DFT results

At the hybrid DFT (HSE06) level, triclinic ordered Si0.625Ge0.375 in P1 shows an atomic volume of 19 Å^3/atom. According to vdW-DF-C09, tetragonal BaSb2O6 in P4/mmm (-1% biaxial strain parallel to (001)) has an atomic volume of 15 Å^3/atom. Experiment gives unstrained BaSb2O6 (P-31m) a volume of 15.59 Å³/atom (294 K, diffraction). At the SevenNet-l3i5 (machine-learned potential) level, monoclinic MgP2O6 in C2/m shows an atomic volume of 12 Å^3/atom. At the r2SCAN+SOC level, hexagonal Ta2NbN3 in P-62c shows an atomic volume of 11 Å^3/atom. At the DFT-PBEsol level, triclinic CsRb3TlBr5 in P1 shows an atomic volume of 40 Å^3/atom. At the DFT-PBEsol level, InGaBP3 in P63mc (-1% biaxial strain in the (0001) plane) shows an atomic volume of 18 Å^3/atom. According to r2SCAN+D3(BJ), tetragonal Li3H2At in I4/mmm has an atomic volume of 15 Å^3/atom. At the MACE-MPA-0+D3(BJ) (machine-learned potential) level, trigonal CsNaPH in P3m1 (at p = 2 GPa) shows an atomic volume of 23 Å^3/atom. According to vdW-DF3-opt1, monoclinic GaTaSe4 in P2/c has an atomic volume of 24 Å^3/atom. At the hybrid DFT (HSE06) level, tetragonal TiNb2Ru3 in P4/mmm shows an atomic volume of 15 Å^3/atom. At the PET-OMat-S (machine-learned potential) level, tetragonal TaIn3 in I4/mmm shows an atomic volume of 21 Å^3/atom. According to DFT (r2SCAN), cubic NaLi2P in Fm-3m has an atomic volume of 15 Å^3/atom. According to MACE-MPA-0 (machine-learned potential), tetragonal NbPd3Zn2 in P4/mmm has an atomic volume of 15 Å^3/atom. According to DFT-PBEsol, rhombohedral ordered Sc0.5Al0.5N in R-3m has an atomic volume of 10 Å^3/atom. According to hybrid DFT (HSE06), orthorhombic Sc2ZnAl in Cmmm has an atomic volume of 19 Å^3/atom. According to hybrid DFT (HSE06), trigonal SrLaAg2Ge2 in P-3m1 (remark: doubtful: it relaxed to a cell whose proportions differ from the given one's by over 8%) has an atomic volume of 25 Å^3/atom. At the WC level, zinc-blende InSb in F-43m shows an atomic volume of 35 Å^3/atom. Experimentally, it has a volume of 33.85 Å³/atom (diffraction). At the HISS level, cubic Ti3Ag in Pm-3n shows an atomic volume of 17 Å^3/atom. Experiment gives Ti3Ag (P4/mmm) a volume of 17.31 Å³/atom (diffraction). According to r2SCAN+SOC, rhombohedral Ga3AlN2Sb2 in R3m has an atomic volume of 18 Å^3/atom. According to DFT (r2SCAN), orthorhombic NbRu3RhAl3 in Amm2 has an atomic volume of 14 Å^3/atom. At the BEEF-vdW level, hexagonal TiRhAl2 in P-6m2 shows an atomic volume of 16 Å^3/atom. According to DFT (r2SCAN), tetragonal BeHg3Te4 in P-4m2 has an atomic volume of 32 Å^3/atom. At the hybrid DFT (HSE06) level, rhombohedral Pt2Ge3S2Se3 in R3m (at p = 0.5 GPa) shows an atomic volume of 19 Å^3/atom. According to DFT (r2SCAN), cubic LaSc3S4 in Pm-3m (+0.75% biaxial strain parallel to (001)) has an atomic volume of 20 Å^3/atom. According to DFT (r2SCAN), rhombohedral Be2Pb3S3Se2 in R-3m has an atomic volume of 21 Å^3/atom. According to DFT-PBEsol, rhombohedral CuScAl4O8 in R3m has an atomic volume of 10 Å^3/atom. According to PET-OMat-S (machine-learned potential), tetragonal TaPdZn2 in P4/mmm has an atomic volume of 15 Å^3/atom. At the OFR2 level, cubic MgTiCuZn in F-43m (at p = 5 GPa) shows an atomic volume of 14 Å^3/atom. At the PET-OMAD-S (machine-learned potential) level, AgLa in Pm-3m shows an atomic volume of 27 Å^3/atom. In experiments on it, the volume is 26.58 Å³/atom (diffraction). At the hybrid DFT (HSE06) level, Hf2ZrGa3 in Cmmm (+0.75% biaxial strain in the (001) plane) shows an atomic volume of 19 Å^3/atom. According to PET-OMat-S (machine-learned potential), KSe in P63/mmc has an atomic volume of 35 Å^3/atom. At the MACE-MPA-0 (machine-learned potential) level, rhombohedral FeAuF6 in R-3 shows an atomic volume of 15 Å^3/atom.